Computed values

- Co4Ag3In3Sn2 (R3m): DFT (r2SCAN) (remark: not the ground state; doubtful: the cell isn't fully relaxed) atomic volume 19.1 Å³/atom
- Mn3Fe7Pt2Pd2 (P4mm, No. 99): DFT-PBEsol (remark: not the ground state; doubtful: the cells may be in different spin or electronic states, so their differences needn't come from the stated change) atomic volume 12.6 Å³/atom
- C2H8IN (C2/m, No. 12), under an applied pressure of 4.5 GPa: r2SCAN+D3(BJ) atomic volume 8.9 Å³/atom
- ThCr2Si2-type BaRh2As2: DFT-PBEsol atomic volume 20.7 Å³/atom
- Zr4MnPd3 (P4/mmm): HISS atomic volume 18.0 Å³/atom
- C7H5NO5 (P-1, No. 2): HSE06+D3 atomic volume 9.9 Å³/atom [experiment: volume = 10.21 Å³/atom (298 K, diffraction)]
- CdIn2SiO6 (R3, No. 146): DFT-PBEsol atomic volume 11.2 Å³/atom
- Mg3La3Pt2Ag (P-62m): DFT (r2SCAN) atomic volume 24.2 Å³/atom
- Pb4Cd4S7Se (P3m1, No. 156): DFT-PBEsol atomic volume 29.5 Å³/atom
- WS3 (Pbcn), at 0.5 GPa: rev-vdW-DF2 atomic volume 23.7 Å³/atom
- Mn5Ge2 (C2/c, No. 15): PET-OMat-S (machine-learned potential) atomic volume 12.7 Å³/atom
- In5AlP4Sb2 (Cm, No. 8), ε_[010] = -0.5%, uniaxial: DFT (r2SCAN) atomic volume 27.7 Å³/atom